Simulation summary

When tetragonal caesium superoxide is calculated with DFT-PBE, the volume per atom is 24.5 Å³/atom. Experiment gives it a volume of 24.55 Å³/atom (diffraction).

We ran HSEsol on Bi4GeTe7 (P-3m1) and found that its volume per atom is 32.5 Å³/atom.

When MnWO4 (manganese tungsten oxide) (P2/c) is calculated with BLYP, the volume per atom is 12.0 Å³/atom. Experiment gives it a volume of 11.50 Å³/atom (diffraction).

We ran rev-vdW-DF2 on YNiC2 (Amm2) and found that its volume per atom is 12.1 Å³/atom.

When CsCdInTe3 (C2/c) is calculated with rev-vdW-DF2, the volume per atom is 40.6 Å³/atom. In experiments on it, the volume is 39.58 Å³/atom (293 K, diffraction).

We ran RPBE on L21 Ru2HfSn and found that its volume per atom is 17.1 Å³/atom.

We ran rVV10 on TeCl4 (C2/c) and found that its volume per atom is 29.2 Å³/atom. Experimentally, TeCl4 (C2/c) has a volume of 30.23 Å³/atom (diffraction).

When β-selenium(IV) chloride is calculated with rev-vdW-DF2, the volume per atom is 26.6 Å³/atom. As measured, SeCl4 (C2/c) has a volume of 27.18 Å³/atom (diffraction).

When spinel mercury thioindate is calculated with DFT-r2SCAN, the volume per atom is 23.4 Å³/atom. Measurements on it find a volume of 22.57 Å³/atom (diffraction).

When A-type dipraseodymium trioxide is calculated with LAK, the volume per atom is 16.4 Å³/atom. In experiments on Pr2O3 (P321), the volume is 15.40 Å³/atom (diffraction).

When perovskite potassium trifluoronickelate (Pm-3m) is calculated with LAK, the volume per atom is 13.0 Å³/atom.

When rock-salt europium sulphide (Fm-3m) is calculated with r2SCAN0, the volume per atom is 26.7 Å³/atom. In the lab, it shows a volume of 26.58 Å³/atom (diffraction).

We ran DFT-r2SCAN on Hg3Se2Br2 (C2/m) and found that its volume per atom is 30.2 Å³/atom. In experiments on Hg3Se2Br2 (C2/m), the volume is 28.79 Å³/atom (diffraction).

When TlAgSe2 (P-31m) is calculated with DFT-r2SCAN, the volume per atom is 28.3 Å³/atom. In experiments on it, the volume is 28.01 Å³/atom (diffraction).

We ran optB86b-vdW on cadmium silicon diphosphide chalcopyrite and found that its volume per atom is 21.3 Å³/atom.

We ran DFT-PBEsol on orthorhombic platinum monosilicide (Pnma) and found that its volume per atom is 14.9 Å³/atom. In the lab, it shows a volume of 14.95 Å³/atom (diffraction).